Computed values

When Bi replacing Sn (Bi_Sn) (next to 3 S and 3 Se) in trigonal TiSn2S3Se3 (space group P3m1) (Bi doping level: 25%) is calculated with DFT-PBEsol, the density of states within about 0.4 eV of the Fermi energy is 0.244 states/eV per atom.

When a neutral O vacancy (V_O) in cubic double perovskite barium zinc tungstate (40-atom supercell, referenced to the pure elements) is calculated with DFT-PBEsol, the ΔE_f is 5.31 eV.

When rutile stannic oxide(100) (space group P42/mnm) (9.5 Å thick layer) is calculated with RPBE, the surface energy per unit area is 0.84 J/m2.

We ran DFT-PBEsol on monoclinic zirconium titanate (ZrTiO4) (space group P21) and found that its enthalpy of formation is -3.32 eV atom⁻¹. When ZrTiO4 (alloy, Pbcn) is measured, the formation enthalpy is -2024 kJ/mol (298 K, oxide-melt solution calorimetry).

We ran DFT-PBE on cubic Na4BrCl3 (space group Pm-3m) and found that its bulk modulus B is 23 GPa.

When orthorhombic GaAl (space group Cmmm) is calculated with BLYP, the theoretical E_g is 0.00 eV.

When 4H-elemental silver(0001) (space group P63/mmc) (7.0 Å thick layer) is calculated with MEAM (force field), the surface energy per unit area is 0.83 J/m2. In the lab, Ag (Fm-3m) shows a mean surface energy of 1.14 J/m² (crystal-vapour).

We ran DFT (LDA) on a (11-20) slab of rhombohedral scandium aluminate (ScAlO3) (space group R3c) (5.1 Å thick layer) and found that its electron affinity is 3.29 eV.

When monoclinic Zn2SSe(010) (space group Cm) (3.9 Å thick layer) is calculated with DFT-PBEsol, the electron affinity is 3.20 eV.

When a sheet of SO6I2 (space group C2/c) (1 layer) is calculated with MACE-MPA-0+D3(BJ) (machine-learned potential), the cleaving energy is 0.33 J/m2.

We ran r²SCAN+D3(BJ) on Sn substituting for Mo (site 1 of 2) in WMo3Se8 (space group P-6m2) (1 in 9) (remark: doubtful: the moment doesn't fit the electron count, so bands are partly filled on this k-mesh) and found that its net spin magnetization integrated over the cell is 0.872 μ_B and its highest spin moment of any atom is 0.316 μ_B.

We ran DFT-PBEsol on Fe substituting for Ru in MgRuSn4 (space group I4/mcm) (1 in 4) and found that its spin polarisation in the vicinity of the Fermi level is 7.48 %, its net spin magnetization integrated over the cell is 0.413 μ_B and its highest spin moment of any atom is 0.635 μ_B.